Calculated properties

Ag2CdSiS4 (Pc), temperature: 300 by DFT-HSE06 -> κL along c at 300 K (HSE06, phonon BTE) 0.75 W/m-K
AlNbO4 (P2/c), temperature: 300, grain: 20 by DFT-HSE06 -> κL along c at 300 K (HSE06, phonon BTE) 12.63 W/m-K; vs expt.: AlNbO4 (C2/m): thermal conductivity 2 W/(m K) (polycrystal, 90.6% dense, 298 K, laser flash with DSC heat capacity)
Cu2GaAlSe4 (I-4), temperature: 300 by DFT-HSE06 -> κL along c at 300 K (HSE06, phonon BTE) 6.45 W/m-K
LaI2Br (Cmcm), temperature: 300 by HSE06+D3 -> κL along c at 300 K (HSE06, phonon BTE) 2.75 W/m-K
Ag2CdSnSe2S2 (C2), temperature: 300 by DFT-HSE06 -> κL along c at 300 K (HSE06, phonon BTE) 0.82 W/m-K